{"formula": "zincblende aluminum antimonide", "case": "at 1 GPa", "xc": "PET-OMAD-S (machine-learned potential)", "atomic volume [Å^3/atom]": 28.6, "measured": "AlSb (F-43m) at ambient pressure: volume 28.86 Å³/atom (diffraction)"}